| crystal | space group | case | theory | remark | result | measured |
|---|---|---|---|---|---|---|
| ZnInGaTe4 | C2 | - | PET-MAD-S 1.6 (machine-learned potential) | - | atomic volume 32.2 Å3/atom | - |
| InGa3Se2S2 | P3m1, trigonal | substitutional Al on the In site (Al_In), 1 in every 4 substituted | PET-OMat-S+D3(BJ) (machine-learned potential) | - | substitutional energy -0.86 eV | - |
| GaP (11-20) | R-3m, rhombohedral | 5.8 Å thick | PBE0@PBE | - | electron affinity (EA) 4.31 eV | GaP (cubic, F-43m): electron affinity = 3.8 eV |
| Pt2STeSe2 | P3m1 | - | r2SCAN+rVV10 | doubtful: it includes the strain energy of another functional's geometry | ΔE_f -0.40 eV atom⁻¹ | - |
| Ag2InSn (010) | P21/m, monoclinic | 9.8 Å thick | PBEsol | - | surface formation energy 0.59 J m⁻² | - |
| InNbO4 (001) | P2/c, monoclinic | 7.8 Å thick | PBE | - | electron affinity (EA) 4.10 eV | - |
| Sc2AlN3 | P-3m1, trigonal | neutral Al monovacancy (V_Al), 48-atom supercell | PBE | doubtful: the moment doesn't fit the electron count, so bands are partly filled on this k-mesh | total magnetization of the cell 2.344 μ_B; maximum atom-resolved spin moment 0.264 μ_B | - |
| TiOBr | Pmmn | - | r2SCAN+D3(BJ) | - | lattice parameter along the a axis 3.363 Å; b lattice parameter 4.012 Å; unit-cell parameter c 7.930 Å; theoretical density 4.463 g/cc; mean nearest-neighbour distance 2.195 Å; mean interlayer distance 7.929 Å | a = 3.485 Å (short in-plane axis, on the paper's own axes), density = 4.22 g/cm³ (293 K, pycnometry) |
| β-PbO | Pbcm, orthorhombic | 2D slab, 2 monolayers | rVV10 | - | ionization potential 4.87 eV | - |
| Sr4Fe2NiPtO12 | I4/mmm, tetragonal | - | PBE+U | - | magnetization M 0.53 μ_B/atom | - |
| In9Al2GaAs12 | Cm, monoclinic | - | PBE+D3(BJ) | doubtful: the cell isn't fully relaxed | ΔE_f -0.20 eV atom⁻¹ | - |
| ZnGeN2 | R-3m, rhombohedral | neutral interstitial O (O_i), 28-atom supercell | HSE06@PBE | - | calculated maximum bandgap in the neighbourhood of the Fermi energy 2.766 eV; calculated E_gap (HOMO-LUMO) 2.766 eV | undoped ZnGeN2 (Pna21): band gap = 3.4 eV (photoluminescence) |
| TiSiO4 | Cmmm | B substituting for Si, 1 in 4 | SevenNet-0 (machine-learned potential) | - | substitutional energy 3.50 eV | - |
| Al3As2Sb (11-20) | P3m1, trigonal | 6.2 Å thick | HSE06 | - | calculated bandgap energy 0.80 eV | - |
| InGaAlN3 | Cm, monoclinic | substitutional Cd on the In site (Cd_In) (site 2 of 2), 1 in every 6 substituted | LDA | doubtful: the moment doesn't fit the electron count, so bands are partly filled on this k-mesh | total magnetization of the cell 0.894 μ_B; maximum atom-resolved spin moment 0.294 μ_B | - |
| ordered MoS1.5Se0.5 | P3m1, trigonal | substitutional N on the S site (N_S) (site 2 of 3), 1 in every 12 substituted | PBE+D3(BJ) | - | calculated E_gap (HOMO-LUMO) 0.000 eV | - |